Computed values

Crystal  Symmetry  Theory  Theoretical band gap [eV]  experiment
Ge2As2Se5  P-3m1, no. 164  HSE06  0.6  -
Si2BP  I-42d, no. 122  r2SCANh  1.0  -
RbK2Ag3P2  R-3m  r2SCAN+rVV10  1.3  -
Hf2TiO6  P42/mnm, no. 136  r2SCAN  3.1  -
α-Sr2V2O7  P-1, no. 2  r2SCAN+U  3.9  band gap 2.97 eV (powder, UV-visible absorption edge)
CsNaSe  P4/nmm, no. 129  r2SCAN+rVV10  2.7  -
Sr2Cu4Zn5  Fmmm, no. 69  r2SCAN  0.0  -
Pt2Bi3Sb  P21, no. 4  HSE06 with spin-orbit coupling  0.0  -
TiGeF6  Fm-3m, no. 225  HSE06  4.1  -
BiInSe3  P21/m, no. 11  GW (G0W0@HSE06)  1.5  BiInSe3 (alloy, R-3m): band gap 0.85 eV (film, optical)
As2S5  Fdd2, no. 43  G0W0 with spin-orbit coupling  3.5  As2S5 (amorphous): optical gap 2.2 eV (optical absorption edge)
TaVO5  Pnma, no. 62  HSE06  3.5  -